ScPd2Ga (Fm-3m): theory against experiment

Volume
- calculated, vdW-DF2: 17.9 Å³/atom
- calculated, PET-OMAD-S (machine-learned potential): 15.57 Å³/atom
- calculated, r2SCAN+rVV10: 15.71 Å³/atom
- calculated, LDA: 15.13 Å³/atom
- calculated, SevenNet-l3i5 (machine-learned potential): 16.37 Å³/atom
- calculated, MS2: 15.77 Å³/atom
- calculated, rev-vdW-DF2: 16.07 Å³/atom
- calculated, PBEsol: 15.6 Å³/atom
- calculated, r²SCAN: 15.9 Å³/atom
- calculated, PBE: 16.31 Å³/atom
- lab: 15.97 Å³/atom (diffraction)

Lattice constant a
- calculated, PBEsol: 6.297 Å
- calculated, r²SCAN: 6.337 Å
- lab: 6.346 Å (diffraction)
- lab: 6.331 Å (polycrystal, Guinier powder XRD)